SevenNet-0 (machine-learned potential) predicts that AuCuO2 [R-3m] has a volume of 14.0 Å³/atom. GW (G0W0@LDA) gives HfO2 (hafnium dioxide) [P42/nmc] a theoretical band gap of 6.50 eV. Measurements on HfO2 (phase not stated) find a band gap of 5.5 eV (approximate). revPBE gives Ni6PtMn [Pmm2] (on the lattice of MnCoNi6) a net moment of 0.89 μB/atom. PET-OMAD-S (machine-learned potential) predicts that InGa2PBi2 [I-4m2] (+3% biaxial strain in the (001) plane, other dimensions held) has an energy relative to the unstrained cell of 14.98 meV/atom and a mean in-plane stress, positive in tension of 2.569 GPa. revPBE predicts that BeInAs [P63/mmc] has a density of states within about 0.2 eV of the Fermi level of 0.228 states/eV per atom. PBE gives Ir2Mn5Mo [Amm2] (+1.6% biaxial strain in the (010) plane) a density of states within about 0.2 eV of the Fermi level of 1.170 states/eV per atom. PW91 gives ZrO2 (zirconium oxide) [Fm-3m] (on the lattice of CeO2) a theoretical smallest direct gap of 3.111 eV. In experiments on unstrained ZrO2 (monoclinic, P21/c), the smallest direct gap is 5.3 eV (electron energy loss spectroscopy). SCAN gives TaGe [P63/mmc] a density of states within about 0.2 eV of the Fermi level of 0.776 states/eV per atom and a mean Fermi velocity of 4.439 10⁵ m/s. PBE gives chalcopyrite CuInSe2 [I-42d] a density of 5.492 g/cm³, a mean distance to the nearest neighbour of 2.498 Å, a lattice constant a of 5.869 Å, a lattice constant c of 11.81 Å and a mean distance from the In site to its 4 nearest neighbours of 2.658 Å. Experimentally, it has a density of 5.77 g/cm³ (chalcopyrite) and a = 5.773, c = 11.55 Å (chalcopyrite, 300 K). PET-OMat-S (machine-learned potential) predicts that Al2Zn2Na [I4/mmm] has a volume of 19.9 Å³/atom. vdW-DF-C09 predicts that PbSi5C5Sn [P3m1] has a density of states within about 0.4 eV of the Fermi level of 0.129 states/eV per atom. rev-vdW-DF2 gives Ge2Au2Te5 [P-3m1] (remark: doubtful) a density of states within about 0.2 eV of the Fermi level of 0.410 states/eV per atom. PBE+U gives Na2CuFeF6 [P21/c] a volume of 12.6 Å³/atom. LDA predicts that alpha-moly disilicide (at 12 GPa) has a density of states within about 0.2 eV of the Fermi level of 0.082 states/eV per atom. PBEsol gives WMoIr2Co4 [Amm2] (+3.6% shear strain between [001] and [100]) a theoretical band gap of 0.00 eV. LDA gives K2ClBr [R-3m] a lowest optical phonon at the zone centre (negative if imaginary) of 97.99 cm⁻¹.